Simulation summary

With r2SCAN+D3(BJ)-ATM, we obtain for monoclinic Hf2Zr2N3 (C2/m) a calculated band gap Eg of 0.00 eV.
Calculations on HfO (P-62m) with MACE-MPA-0 (machine-learned potential) yield a volume per atom of 12.6 Å3/atom.
With PBEsol+D3, we obtain for a neutral indium-site vacancy (VIn) in orthorhombic InAsO4 (Cmcm) (36-atom cell, from the pure elements) (remark: doubtful: it includes the strain energy of another functional's geometry) an E_form of 9.08 eV.
With DD-RSH-CAM, we obtain for orthorhombic Ba4B2N4O (Cmce) a calculated largest Eg near the Fermi energy of 4.809 eV and a calculated highest occupied to lowest unoccupied eigenvalue gap of 4.809 eV.
With HSE06, we obtain for a neutral oxygen-site vacancy (VO) (3-fold site) in hexagonal SiBi3O7 (P63) (44-atom cell) a DOS within ~0.4 eV of EF of 0.261 states/eV per atom.
Calculations on tin-site silicon (SiSn) in hexagonal Fe3Sn (P63/mmc) (1 in 6) with HSE12s yield a DOS within ~0.4 eV of EF of 0.271 states/eV per atom and a spin polarization ratio near the Fermi energy of -30.88 %.
Calculations on germanium-site aluminum (AlGe) in tetragonal GeS2 (I-42d) (10% Al) with r²SCAN yield a cell parameter a of 5.603 Å, a unit-cell edge length c of 9.160 Å, a mean dopant–neighbour distance over the 4 closest atoms of 2.259 Å and a volume change per atom of -1.080 %.
Calculations on aluminum-site antimony (SbAl) (next to 3 C) in rhombohedral Al8C3N4 (R-3m) (1 in 24) with HISS yield a DOS within ~0.4 eV of EF of 0.086 states/eV per atom.
With HSE06, we obtain for cubic Cs2ScAgF6(110) surface (Fm-3m) (6.3 Å film) an electron affinity of 2.57 eV.
With HSE06, we obtain for Nb3In (Pm-3n) a calculated band gap Eg of 0.00 eV. As measured, it has a band gap of 0 eV (a metal, no gap).
With GGA-PBEsol, we obtain for zirconium-site lithium (LiZr) in c-Zr3N4 (I-43d) (1 in 12) (remark: doubtful) a total spin magnetic moment of the cell of 0.149 Bohr magnetons and a maximum site-projected spin moment of 0.011 Bohr magnetons.
With vdW-DF3-opt1, we obtain for tetragonal SrMgZnGa2(100) surface (I-4m2) (4.4 Å film) (remark: doubtful: it includes the strain energy of another functional's geometry) a surface formation energy of 0.92 J/m2.